Simulation summary

## tetragonal ScTaO₄ (I4̄m2)
DFT-r2SCAN results
V/N: 13.2 Å3/atom

## orthorhombic B₃N₂As (Imm2)
DFT-PBE results
V/N: 8.3 Å3/atom

## V (Im-3m)
DFT-PBEsol results
V/N: 13.0 Å3/atom
measured: volume 13.82 Å³/atom (diffraction)

## Cu
DFT-PBE results
V/N: 12.0 Å3/atom
measured: volume 11.49 Å³/atom (180 K, diffraction)

## cubic BaSnO3 (Pm-3m)
DFT-PBE results
V/N: 14.6 Å3/atom
measured: volume 13.87 Å³/atom (diffraction)

## rhombohedral BiSbSe₂Te (R3̄m)
PBE+D3(BJ) results
V/N: 28.9 Å3/atom

## white tin (Sn)
DFT-PBEsol results
V/N: 26.8 Å3/atom
measured: volume 27.05 Å³/atom (diffraction)

## trigonal Tl₂TiF₆ (P3̄m1)
DFT-PBEsol results
V/N: 16.0 Å3/atom